compound; symmetry; case; theory; remark; result; experiment
Nb4SiC2; #63; (1 3 0) surface; the study of adsorption in BEEF-vdW (on RPBE's structures); -; BEEF-vdW ensemble uncertainty in the H adsorption energy 0.07 eV; -
Gd3Y5O12; #148; -; r²SCAN; the magnetic order is undecided; "largest local moment 6.85 μB; magnetization 0.00 T; FM stabilisation energy against the most favourable competing order -2 meV per magnetic atom"; -
insoluble anhydrite (CaSO4); -; -; GW (G0W0@r2SCAN); -; calculated band gap Eg 9.79 eV; -
LiNdGeO4; #60; -; r²SCAN; 4f moments left out; net spin moment 0.00 μ_B/atom; -
majindeite (Mg2Mo3O8); -; -; HSE06; -; atomic volume 10.9 Å^3/atom; volume = 10.93 Å³/atom (293 K, diffraction)
Y4Zr3O12; #2; -; HSE06; -; formation energy -3.70 eV atom⁻¹; -
Hg4MnGa2Te8; #119; -; r2SCAN+rVV10; -; bulk modulus B 37 GPa; -
Tb7CoI12; #148; -; r²SCAN; -; bulk modulus B 18 GPa; -
distorted infinite-layer CaFeO2; -; S interstitial; r2SCAN+U; -; total magnetic moment of the cell with one extra S atom relative to the pristine cell 0.00 μB; -
ZrSi2; #181; -; r²SCAN; -; average energy of a set of vacancies 2.27 eV; -
CrFeAs4; #10; -; r²SCAN; -; net spin moment 0.00 μ_B/atom; -
Ta3VCr7Al; #156; -; r²SCAN; -; formation energy 0.05 eV atom⁻¹; -
GaHf3N2; #194; (10-11) surface; r²SCAN; -; γ_surf 1.92 J m⁻²; -
PdTl2; I4/mcm; (332) surface; r²SCAN; -; γ_surf 0.54 J m⁻²; -
Zr6Sb2N; #12; -; r²SCAN; -; "elongation of the Wulff shape 1.12; equilibrium morphology flatness 1.02; area fraction of the dominant facet family in the Wulff shape 19 %; mean surface energy of the equilibrium morphology 1.559 J m⁻²; formation energy E_f of 5 nm NPs -0.662 eV atom⁻¹; Wulff shape sphericity Ψ 0.95"; -
LaNiSb; #194; -; r2SCAN+rVV10; -; atomic volume 23.5 Å^3/atom; -